r2SCAN run on Zr2S3 [C2/m], (10-1) face finished: E_surf = 0.55 J/m2
r2SCAN+rVV10 run on Td-NbIrTe4 [Pmn2_1] finished: volume = 26.6 Å³/atom
LDA run on AlTiN2 [R-3m] finished: volume = 8.6 Å³/atom
HSE06 run on BaGaN [C2/m] finished: largest atom-resolved magnetic moment = 0.21 μ_B, magnetisation μ0M = 0.00 T, magnetic energy difference ΔE = E_other − EFM (lowest-energy other order) = -76 meV per magnetic atom
r2SCAN run on layered antiperovskite Na4OI2 finished: magnetic moment per atom = 0.00 Bohr magnetons per atom
r2SCAN+rVV10, against HSE06's band edges run on AgMg2AlTe4 [I-42m], Cd_Al center finished: donor ionization energy ΔED from the conduction band edge = 2.45 eV, acceptor ionization energy ΔEA from the valence band edge = 0.23 eV, distance of the deepest charge transition level from the closer band edge = 0.23 eV
r2SCAN run on MgCu2-type NpNi2 finished: volume = 14.9 Å³/atom; vs measured: volume 14.90 Å³/atom (diffraction)
r2SCAN run on Y3Ni [Pnma], (110) face finished: WF = 3.30 eV
r2SCAN run on Sr2Rh3Zn [R-3m], (11-23) face finished: E_surf = 1.09 J/m2
r2SCANh run on Bi3InO6 [P-1], spin-unpolarized finished: calculated band gap = 3.26 eV
r2SCAN run on Na2NiP2 [Cmcm] finished: density = 2.89 g/cm^3, signed distance to the hull of all other phases (positive above) = 16 meV atom⁻¹, cohesive energy = 3.25 eV per atom
r2SCAN+rVV10 run on FeCuAl [P4/nmm] finished: enthalpy of formation = -0.20 eV per atom
r2SCAN run on Sc5Si4 [Pnma], (100) face finished: WF = 3.56 eV
r2SCAN run on calcium ferrite-type NaRh2O4 finished: density = 6.63 g/cm^3, signed distance to the hull of all other phases (positive above) = -26 meV atom⁻¹, cohesive energy = 4.54 eV per atom, electronic DOS g(EF) = 0.18 per eV per atom
r2SCAN run on FeRh2Cd [P4/mmm], (001) face finished: WF = 4.05 eV
G₀W₀@r2SCAN (with r2SCAN's spin-orbit coupling added) run on YInTe3 [C2/m] finished: calculated lowest direct G₀W₀ quasiparticle gap including SOC = 1.29 eV, calculated energy of the minimum direct gap above Eg in G₀W₀ with SO coupling = 0.00 eV
the study of adsorption in HSE06+D4 (starting from r2SCAN's structures) run on ScNi4In [F-43m], (100) face finished: HSE06+D4 adsorption energy of hydrogen = -0.80 eV, ΔE_ads(CO) at the HSE06-D4 level = -2.15 eV, hydrogen adsorption energy minus CO adsorption energy from HSE06 with the D4 dispersion correction = 1.35 eV
an optimally tuned hybrid (PBE-based, with a spin-orbit correction) run on β-LiGaO2 finished: excess of the minimum direct energy gap over Eg as predicted by the optimally tuned hybrid = 0.00 eV
r2SCAN run on LiTi16C8As7 [P-6m2] finished: enthalpy of formation = -0.93 eV per atom
r2SCAN+rVV10 run on HfTe [R-3m] (remark: the magnetic order is undecided) finished: magnetic moment per atom = 0.14 Bohr magnetons per atom
DD-r2SCANH with spin-orbit coupling run on CdSiAsP [I2_12_12_1] finished: calculated band gap = 1.88 eV
r2SCAN run on BaAg3Al5 [Cmcm] finished: enthalpy of formation = -0.20 eV per atom
r2SCAN run on Y2AgTl [Fm-3m], (110) face finished: WF = 3.65 eV
r2SCAN run on Mg4In2N [I4_1/amd], (103) face finished: E_surf = 0.96 J/m2
the study of doping limits (r2SCAN+rVV10, against HSE06's band edges) run on Li2BaSnTe4 [I-42m] finished: E_CBM − E_pin for n-type doping = -0.05 eV, p-type Fermi level limit above Ev = 0.04 eV
HSEsol run on Al2SbP [I-42d] finished: calculated band gap = 1.71 eV
r2SCAN run on BaPt5Si2 [Immm] finished: bulk elastic modulus = 136 GPa
r2SCAN run on Ca4Zr3NbV8O32 [I-42m] finished: volume = 12.5 Å³/atom
r2SCAN+U run on scheelite-type SrCrO4, (001) face finished: H2O adsorption energy at a metal or metalloid cation site = -0.68 eV, NH3 adsorption energy at a metal or metalloid cation site = -0.77 eV, cation-site adsorption energy of H2O relative to that of NH3 = 0.08 eV
HSE06 run on Zr2MoO4(PO4)2 [Pbcn] finished: magnetic moment per atom = 0.00 Bohr magnetons per atom
DD-r2SCANH with spin-orbit coupling run on CaZnO2 [Pnma] finished: difference between the lowest direct and fundamental band gaps (E_dir − Eg) in DD-r2SCANH = 0.06 eV
r2SCAN+rVV10 run on Li3Ag3Sn [R3m], (10-17) surface finished: E_surf = 0.86 J/m2